Calculated properties

## scheelite-type MoCaO₄
LC-ωPBE results
computed smallest direct gap: 10.63 eV
measured: band gap = 3.87 eV (powder, optical band gap)

## C₁₀H₁₈Br₂N₄Te₂Sn (P1̄, triclinic)
rVV10 results
computed smallest direct gap: 2.491 eV

## HfCs₂Cl₄Br₂ (C2/m, monoclinic)
r²SCAN0 results
computed smallest direct gap: 6.104 eV

## Ba5SnS6 (C2/m), +1.5% biaxial strain in the (100) plane
AM05 results
computed smallest direct gap: 2.375 eV

## MoSc₂O₆ (I4̄2m, tetragonal)
HSE results
computed smallest direct gap: 4.776 eV

## LiCsTeBr₄Cl₂ (C2, monoclinic)
evGW0@r²SCAN results
computed smallest direct gap: 4.799 eV

## LiZnInSe3 (Cm)
PBEsol0 results
computed smallest direct gap: 2.861 eV

## C5H5NTe3 (P-1), at 1.5 GPa
PBE0-1/3 results
remark: doubtful
computed smallest direct gap: 1.930 eV

## CsAsF₄ (C2, monoclinic)
DD-r²SCANH results
computed smallest direct gap: 8.950 eV

## BaBi2S4 (Cmcm)
HSE results
computed smallest direct gap: 1.514 eV
median energy of the optical transitions: 4.074 eV

## wurtzite-derived Mg₂PN₃
DD-r²SCANH results
computed smallest direct gap: 6.855 eV

## Zn₃Be₂S₅ (R3m, rhombohedral)
HSE results
computed smallest direct gap: 4.048 eV
hole mass (harmonic mean over directions): 0.499 m_e

## AlB2N3 (P63mc)
HSE results
computed smallest direct gap: 6.645 eV
median energy of the optical transitions: 12.10 eV

## Nb₂Mg₃O₈ (C2/m, monoclinic), uniaxial strain ε = -3% along [100]
r²SCAN results
computed smallest direct gap: 4.910 eV

## HfAu₃NaTe₄ (P4̄3m, cubic), biaxial ε∥ = +3.6%, (001) plane
HSE results
computed smallest direct gap: 1.540 eV
hole mass (harmonic mean over directions): 0.371 m_e
energy relative to the unstrained cell: 12.35 meV/atom
mean in-plane stress, positive in tension: 1.676 GPa

## AlRhNbLi (F4̄3m, cubic)
r²SCAN0 results
computed smallest direct gap: 2.150 eV

## Bi6SeTe8 (P3m1)
rev-vdW-DF2 results
computed smallest direct gap: 0.254 eV

## TaGaSrS₅ (C2/c, monoclinic)
HSE results
computed smallest direct gap: 0.840 eV

## AuCN (P6mm, hexagonal)
r²SCAN+D3(BJ) results
computed smallest direct gap: 1.554 eV

## TiBi₂CaO₆ (R3, rhombohedral)
TPSSh results
computed smallest direct gap: 4.031 eV

## AlS (Cmcm, orthorhombic), lattice fixed to that of GaS
DSH results
computed smallest direct gap: 3.500 eV

## SrCF (C2/m, monoclinic)
HSE results
computed smallest direct gap: 5.206 eV

## CdMgSe₂ (R3m, rhombohedral)
optPBE-vdW results
computed smallest direct gap: 1.093 eV

## KNbO3 (Amm2)
HSE results
remark: doubtful: a reported test of magnetic order or of stability may not show what is said of it
computed smallest direct gap: 4.550 eV

## triclinic CaGe₂O₅, biaxial ε∥ = +3%, (010) plane
LC-ωPBE results
computed smallest direct gap: 9.790 eV

## AuK₅Cl₄ (C2/m, monoclinic)
HSE results
computed smallest direct gap: 3.937 eV

## CH₂ClI (Pna2₁, orthorhombic), biaxial ε∥ = +0.5%, (001) plane
PBE0 results
computed smallest direct gap: 5.406 eV

## bcc Ar (Im-3m), at 2 GPa
HSE06+D3 results
computed smallest direct gap: 10.57 eV
measured: Ar (fcc, Fm-3m) at ambient pressure: band gap = 14.2 eV

## AuSr₂O₂I (R3̄m, rhombohedral)
evGW@r²SCAN results
computed smallest direct gap: 4.763 eV

## Cs₃TeO₃F₃ (R3, rhombohedral)
HSE results
computed smallest direct gap: 4.712 eV

## NbAlPb₂O₆ (Fm3̄m, cubic), uniaxial strain ε = +1.2% along [110]
HSE results
computed smallest direct gap: 3.629 eV
hole mass (harmonic mean over directions): 0.415 m_e
energy relative to the unstrained cell: 1.277 meV/atom
uniaxial stress, positive in tension: 3.062 GPa

## C₆H₁₂N₂Te₄Sn (C2/c, monoclinic)
HISS+SOC results
computed smallest direct gap: 2.365 eV
hole mass (harmonic mean over directions): 1.065 m_e